formula & space group & case & theory & theoretical band gap [eV] & observed \\
\hline
antifluorite Na$_2$O & - & 15 GPa & HSE06@PBE & 4.42 & - \\
cubic Rb$_2$Se & - & ε$_{biax}$ = -2.25% in the (001) plane & DFT-r2SCAN & 2.22 & - \\
ordered In$_{0.25}$Ga$_{0.75}$P & P$\bar{4}$m2 & constrained to the InGa$_3$As$_4$ lattice & DFT (LDA) & 0.55 & - \\
B1 CaSe & - & ε$_{biax}$ = -1.2% in the (001) plane & DFT-HSE06 & 2.95 & unstrained CaSe (NaCl type, Fm-3m): band gap = 3.85 eV (single crystal, 2 K, indirect, X conduction band to Gamma valence band) \\
sodium scandium selenide NaScSe$_2$ & R$\bar{3}$m & - & rSCAN & 1.58 & - \\
intermetallic W$_2$Nb & P$\bar{3}$m1 & - & DFT-PBEsol & 0.00 & - \\
β-SrCN$_2$ & R$\bar{3}$m & - & rev-vdW-DF2 & 2.96 & - \\
α-BeSO$_4$ & - & ε$_{biax}$ = -1.2% in the (001) plane & HSE06@PBE & 9.06 & - \\
C15 LaIr$_2$ & - & constrained to the LaPt$_2$ lattice & DFT-PBEsol & 0.00 & unstrained LaIr2 (Fd-3m): band gap = 0 eV (a metal, no gap) \\
alpha-LiMgP & - & - & GW (G0W0@PBE) & 2.38 & band gap = 2.43 eV (optical) \\
rock-salt SrTe & Fm-3m & - & GW (G0W0@PBE) & 2.79 & smallest direct gap = 3.6 eV (optical spectroscopy) \\
B2 NiGa & - & - & SCAN & 0.00 & - \\
marcasite-type RuAs$_2$ & - & - & DFT-PBEsol & 0.44 & band gap = 0.69 eV (powder, temperature-dependent resistivity) \\
Ti3CN2 & I4/mmm & on the lattice of Zr3CN2 & DFT-r2SCAN & 0.00 & - \\
HfSiC2 & P-4m2 & +2% biaxial strain in the (001) plane, other dimensions held & DFT-HSE06 & 0.71 & - \\
hexagonal close-packed Lu & - & uniaxial ε_[0001] = +2%, ε$_⊥$ = 0 & DFT-PBE & 0.00 & unstrained Lu (P63/mmc): band gap = 0 eV (a metal, no gap) \\
rock-salt BaS & - & ε$_{biax}$ = +1% in the (001) plane & HSE06@PBE & 3.02 & unstrained BaS (rock salt, Fm-3m): band gap = 3.8 eV \\
TaVN2 & Pmm2 & on the lattice of TaNbN2 & DFT (LDA) & 0.00 & - \\
ZnO & F-43m & +1.5% biaxial strain in the (111) plane & rSCAN & 1.08 & unstrained ZnO (zinc blende, F-43m): band gap = 3.27 eV \\
ordered Mg$_{0.75}$Zn$_{0.25}$O & I4/mmm & - & PBE0@PBE & 5.16 & - \\
calcium copper sulfide CaCuS$_2$ & P4/mmm & - & DFT-PBEsol & 0.00 & - \\
rhombohedral Ca2AsBr & No. 166 & - & HSE06@PBE & 2.21 & - \\
RbW3 & Fm-3m & - & DFT-PBE & 0.00 & - \\
MgGeP2 & P3m1 & - & HSEsol & 0.00 & MgGeP2 (sphalerite, F-43m): band gap = 2.0 eV \\
silver cobalt germanide AgCo$_2$Ge & Fm$\bar{3}$m & constrained to the LiCo$_2$Ge lattice & DFT-PBEsol & 0.00 & - \\
2H-SiC & - & wurtzite starting geometry & HSEsol & 3.09 & band gap = 3.2 eV (2H) \\
c-BN & - & - & PBEsol+D3(BJ) & 4.27 & band gap = 6.4 eV (zincblende, 300 K) \\
B$_3$N$_2$P & I$\bar{4}$m2 & - & DFT-PBEsol & 1.11 & - \\
potassium zinc antimonide KZnSb & P$\bar{6}$m2 & - & DFT-PBEsol & 0.48 & - \\
9R Li & R$\bar{3}$m & sheared by +2.25% between the [11$\bar{2}$0] and [0001] axes & AM05 & 0.00 & unstrained Li (R-3m): band gap = 0 eV (a metal, no gap) \\
gallium aluminum phosphide Ga$_2$AlP$_3$ & P3m1 & constrained to the Ga$_2$AlAs$_3$ lattice & HSE06@PBE & 1.93 & - \\
ordered Cd$_{0.5}$Mg$_{0.5}$Te & P3m1 & - & DFT-PBEsol & 1.27 & - \\